Calculated properties

compound  space group  case  functional  result  measured
Cs4TlI4Cl  I4  uniaxial [100] strain of -0.8%  HSE  calculated lowest direct band-gap energy E_dir 4.672 eV; ΔE vs. the undeformed cell 0.166 meV per atom; axial stress under uniaxial loading (tensile positive) -0.122 GPa  -
half-Heusler TiPtGe  -  ε_biax = -3% in the (110) plane  HSE  calculated lowest direct band-gap energy E_dir 2.407 eV  -
InGa3N4  Amm2  -  GGA-PBEsol  calculated lowest direct band-gap energy E_dir 0.777 eV  InGa3N4 (alloy, P63mc): band gap 2.55 eV (film, 105 nm, 295 K, optical transmission)
barium strontium arsenide (Ba2SrAs2)  P-3m1  ε_biax = +0.75% in the (0001) plane  M06  calculated lowest direct band-gap energy E_dir 1.696 eV  -
InGeS3  C2/m  -2% biaxial strain in the (001) plane  HSE06+D3(BJ)  calculated lowest direct band-gap energy E_dir 2.103 eV  -
lanthanum scandium sulfide (LaScS3)  Cmcm  -  HSE  calculated lowest direct band-gap energy E_dir 1.862 eV  -
Ga3PAs2  P3m1  +1% uniaxial strain along [0001]  LDA+SOC  calculated lowest direct band-gap energy E_dir 0.474 eV  -
Al5PBi2Sb2  R3m  +1.6% biaxial strain in the (0001) plane, other dimensions held  HSE  calculated lowest direct band-gap energy E_dir 0.333 eV  -